Within DFT-r2SCAN, SmCuCd in No. 189 is found to have a superconducting critical temperature T_c at μ* = 0.10 without 4f magnetic moments of 1.3 K and a superconducting critical temperature T_c at μ* = 0.16 without 4f magnetic moments of 0.39 K.
Within HSE06 + spin-orbit coupling, n-type carriers in beta-silver vanadium trioxide in No. 8 is found to have a peak relaxation-time-normalized power factor at 300 K of 12 ×10¹⁰ W/(m K² s), a peak relaxation-time-normalized power factor at 600 K of 21 ×10¹⁰ W/(m K² s) and a peak relaxation-time-normalized power factor at 900 K of 23 ×10¹⁰ W/(m K² s).
CoGa3 in No. 136 was studied in DFT-r2SCAN, where its intrinsic resistivity at 300 K equals 71 μΩ cm.
Within HSE06 + spin-orbit coupling, holes in ordered MgSiAs1.5P0.5 in No. 5 is found to have a Seebeck coefficient at 900 K and a carrier concentration of 1e+18 cm⁻³ of 687 uV/K, a Seebeck coefficient at 900 K and a carrier concentration of 1e+19 cm⁻³ of 491 uV/K, a Seebeck coefficient at 900 K and a carrier concentration of 1e+20 cm⁻³ of 306 uV/K and a Seebeck coefficient at 900 K and a carrier concentration of 1e+21 cm⁻³ of 151 uV/K.
YBiCu2O2Se2 in No. 99 was studied in DFT-r2SCAN, where its wavenumber ν̃ of the most intense IR line equals 312 cm^-1, its IR intensity of the most intense mode equals 3361 km/mol, its infrared intensity sum equals 6567 km/mol and its largest ω_LO among the polar modes equals 533 cm^-1.
Within r2SCAN+U, beta-ferrous sulphate is found to have an rms displacement of O along the a axis at 298 K of 0.101 Å, a u_rms(O) along b at 298 K of 0.098 Å and an rms thermal displacement of O atoms parallel to c at 298 K of 0.101 Å.
Within DFT-r2SCAN, Ba3MoO6 in No. 148 is found to have an average vibrational frequency of the barium atoms of 103 cm^-1, an average vibrational frequency of the molybdenum atoms of 249 cm^-1 and an average vibrational frequency of the oxygen atoms of 365 cm^-1.
YP5 in P21/m (at 300 K) was studied in DFT-r2SCAN, where its median mean free path Λ of thermal energy carriers equals 56 nm, its v_median of heat-carrying phonons equals 3.2 km s⁻¹ and its median relaxation time of heat-carrying phonons equals 16 ps.
As measured, TbCu3Fe4O12 (Im-3) has a volume of 9.81 Å³/atom (300 K, diffraction). quadruple perovskite TbCu3Fe4O12 was studied in r2SCAN+U, where its mean atomic volume equals 10 A^3/atom.
barium aluminum borate difluoride in No. 176 was studied in DFT-r2SCAN, where its minimum boron–oxygen bond distance d_min equals 1.37 Å, its minimum aluminum–oxygen bond distance d_min equals 1.79 Å, its minimum aluminum–fluorine bond distance d_min equals 1.84 Å and its minimum barium–fluorine bond distance d_min equals 2.87 Å.
Within HSE06 + spin-orbit coupling, n-type carriers in Ba3HfTi2O9 in No. 164 is found to have a Seebeck coefficient at 600 K and a carrier concentration of 1e+18 cm⁻³ of -705 uV/K, a Seebeck coefficient at 600 K and a carrier concentration of 1e+19 cm⁻³ of -507 uV/K, a Seebeck coefficient at 600 K and a carrier concentration of 1e+20 cm⁻³ of -313 uV/K and a Seebeck coefficient at 600 K and a carrier concentration of 1e+21 cm⁻³ of -139 uV/K.
NH4BAsO4F in No. 9 was studied in r2SCAN and r2SCAN+rVV10 (remark: signs depend on the cell's orientation), where its r23 Pockels coefficient equals -0.97 pm/V, its r11 Pockels coefficient equals 0.56 pm/V, its r13 Pockels coefficient equals -0.55 pm/V and its r51 Pockels coefficient equals -0.46 pm/V.
Within r2SCAN and PBEsol+U, CoGaV3Se8 in R3m is found to have a max. longitudinal piezo coefficient e of 0.11 C/m2, a maximum longitudinal piezoelectric strain coefficient of 1.3 pC/N, a maximum piezoelectric strain constant in shear of 2.9 pC/N, a magnitude of the hydrostatic piezoelectric coefficient d_h of 0.8 pC/N, a maximum g_33 over all directions of 7.6 mV m/N and a maximum thickness-mode electromechanical coupling coefficient k_t² of 0.1 %.
Within DFT-r2SCAN, HfTa3C4 in No. 221 is found to have a Raman efficiency (strongest line) of 0 ×10⁻⁹ per cm per sr and a total Raman scattering efficiency of 0 ×10⁻⁹ per cm per sr.
YBiTe3 in No. 160 (300 K) was studied in r2SCAN+rVV10, where its κ_L equals 2.2 W/m-K, its lattice thermal conductivity without isotope scattering equals 2.2 W/m-K, its lattice thermal conductivity at a grain size of 100 nm equals 1.5 W/m-K, its lattice contribution to the thermal diffusivity equals 1.9 mm²/s, its volumetric heat capacity at constant volume equals 1.17 MJ/(m³ K) and its heat-capacity-weighted anharmonic phonon linewidth as a percentage of frequency equals 1.5.
Ag2HfF6 in No. 189 was studied in DFT-r2SCAN (remark: signs depend on the cell's orientation), where its d11 (SHG) equals -1.38 pm/V.
Within r2SCAN + spin-orbit coupling, InSbS4 in P2/m (remark: The undoped crystal's own electrons and holes change the coefficient by 10 μV/K or more up to 10¹⁸ per cm³ at 600 K and up to 10¹⁹ at 900 K, and the second set's often at heavier doping and lower temperature too. Those values, of which some even have their sign reversed, hang on the gap, and on giving electrons and holes the same relaxation time. r2SCAN usually makes a gap too narrow. HSE06 gives these bands a gap of 1.13 eV) is found to have a Seebeck coefficient α (undoped, direction of maximum σ, T = 300 K) of 474 uV/K, a Seebeck coefficient α (undoped, direction of maximum σ, T = 600 K) of 213 uV/K, a Seebeck coefficient α (undoped, direction of maximum σ, T = 900 K) of 50 uV/K, a Seebeck coeff. (intrinsic, 2nd most conductive direction, 300 K) of -942 uV/K, a Seebeck coeff. (intrinsic, 2nd most conductive direction, 600 K) of -526 uV/K and a Seebeck coeff. (intrinsic, 2nd most conductive direction, 900 K) of -366 uV/K.
pyrochlore praseodymium stannate was studied in DFT-r2SCAN, where its root-mean-square displacement of Pr along one axis at 0 K equals 0.033 Å, its root-mean-square displacement of Sn along one axis at 0 K equals 0.029 Å and its root-mean-square displacement of O along one axis at 0 K equals 0.054 Å.
SrZn2P2 in No. 164 was studied in HSE06 + spin-orbit coupling, where its σ/τ (undoped, 900 K) equals 0.0014 ×10¹⁸ per Ω m s.
Within HSE06 + spin-orbit coupling, holes in yttrium oxide fluoride in No. 62 is found to have a peak relaxation-time-normalized power factor at 300 K of 14 ×10¹⁰ W/(m K² s), a peak relaxation-time-normalized power factor at 600 K of 32 ×10¹⁰ W/(m K² s) and a peak relaxation-time-normalized power factor at 900 K of 36 ×10¹⁰ W/(m K² s).
N-type carriers in BeSiSb2 in No. 122 was studied in r2SCAN + spin-orbit coupling (remark: The undoped crystal's own electrons and holes change the coefficient by 10 μV/K or more up to 10¹⁸ per cm³ at 600 K and up to 10¹⁹ at 900 K, and the second set's often at heavier doping and lower temperature too. Those values, of which some even have their sign reversed, hang on the gap, and on giving electrons and holes the same relaxation time. r2SCAN usually makes a gap too narrow. HSE06 gives these bands a gap of 0.73 eV), where its Seebeck coefficient at 600 K and a carrier concentration of 1e+18 cm⁻³ equals -339 uV/K, its Seebeck coefficient at 600 K and a carrier concentration of 1e+19 cm⁻³ equals -332 uV/K, its Seebeck coefficient at 600 K and a carrier concentration of 1e+20 cm⁻³ equals -164 uV/K and its Seebeck coefficient at 600 K and a carrier concentration of 1e+21 cm⁻³ equals -70 uV/K.
rock-salt erbium monophosphide was studied in DFT-r2SCAN, where its highest phonon energy ħω_max equals 40 meV.
pyrochlore samarium stannate (600 K) was studied in DFT-r2SCAN, where its frequency at which the normalised accumulated lattice thermal conductivity reaches 50% equals 51 cm^-1 and its frequency at which the normalised accumulated lattice thermal conductivity reaches 90% equals 208 cm^-1.
Within HSE06 + spin-orbit coupling, n-type carriers in YCuHfS4 in No. 74 is found to have a Seebeck coefficient at 900 K and a carrier concentration of 1e+18 cm⁻³ of -497 uV/K, a Seebeck coefficient at 900 K and a carrier concentration of 1e+19 cm⁻³ of -312 uV/K and a Seebeck coefficient at 900 K and a carrier concentration of 1e+20 cm⁻³ of -146 uV/K.
Within DFT-r2SCAN, Sr2InAlO5 in Cmc21 is found to have a vibrational free energy at 50 K of 60 meV/atom, a vibrational free energy at 100 K of 59 meV/atom, a vibrational free energy at 200 K of 48 meV/atom, a vibrational free energy at 298 K of 30 meV/atom, a vibrational free energy at 600 K of -63 meV/atom and a vibrational free energy at 1000 K of -242 meV/atom.
Within r2SCAN + spin-orbit coupling, holes in Na3Al(HPO4)(PO4)(OH) in No. 12 (remark: The holes are so heavy that they may hop rather than move in bands, which the calculation assumes) is found to have a Seebeck coefficient at 900 K and a carrier concentration of 1e+18 cm⁻³ of 804 uV/K, a Seebeck coefficient at 900 K and a carrier concentration of 1e+19 cm⁻³ of 606 uV/K, a Seebeck coefficient at 900 K and a carrier concentration of 1e+20 cm⁻³ of 408 uV/K and a Seebeck coefficient at 900 K and a carrier concentration of 1e+21 cm⁻³ of 212 uV/K.
Within DFT-r2SCAN, hexagonal close-packed aluminium is found to have a root-mean-square Fermi velocity of 1.61 ×10⁶ m/s, an electron–phonon coupling-weighted log-average phonon energy ħω_log of 24 meV, a coupling-weighted RMS phonon energy of 29 meV, an Eliashberg function moment 2∫ω α²F(ω) dω of 370 meV², a phonon energy at 50% of the integrated e-ph coupling strength λ of 28 meV and a highest phonon energy ħω_max of 42 meV.
Holes in TaO(PO4) in P4/n was studied in r2SCAN + spin-orbit coupling, where its peak relaxation-time-normalized power factor at 300 K equals 27 ×10¹⁰ W/(m K² s), its peak relaxation-time-normalized power factor at 600 K equals 49 ×10¹⁰ W/(m K² s) and its peak relaxation-time-normalized power factor at 900 K equals 61 ×10¹⁰ W/(m K² s).
HoCuS2 in No. 62 was studied in DFT-r2SCAN (remark: without LO-TO splitting), where its top zone-centre optical mode equals 369 cm^-1.
ScNiAl2 in No. 63 was studied in DFT-r2SCAN, where its percent change in lattice parameter a per 1% change in volume equals 0.26, its percentage b-axis strain at 1% volumetric strain equals 0.39 and its relative change in cell parameter c (%) for a relative volume change of 1% equals 0.35.
Within HSE06 + spin-orbit coupling, electrons in Sr4SnO6 in R-3c is found to have a Seebeck coefficient at 300 K and a carrier concentration of 1e+18 cm⁻³ of -361 uV/K, a Seebeck coefficient at 300 K and a carrier concentration of 1e+19 cm⁻³ of -175 uV/K and a Seebeck coefficient at 300 K and a carrier concentration of 1e+20 cm⁻³ of -50 uV/K.
Holes in RbZn4P3 in P4/mmm was studied in r2SCAN + spin-orbit coupling (remark: The undoped crystal's own electrons and holes change the coefficient by 10 μV/K or more up to 10¹⁹ per cm³ at 600 K and up to 10²⁰ at 900 K, and the second set's often at heavier doping and lower temperature too. Those values, of which some even have their sign reversed, hang on the gap, and on giving electrons and holes the same relaxation time. r2SCAN usually makes a gap too narrow. HSE06 gives these bands a gap of 0.96 eV), where its Seebeck coefficient at 600 K and a carrier concentration of 1e+18 cm⁻³ equals 29 uV/K, its Seebeck coefficient at 600 K and a carrier concentration of 1e+19 cm⁻³ equals 450 uV/K, its Seebeck coefficient at 600 K and a carrier concentration of 1e+20 cm⁻³ equals 283 uV/K and its Seebeck coefficient at 600 K and a carrier concentration of 1e+21 cm⁻³ equals 104 uV/K.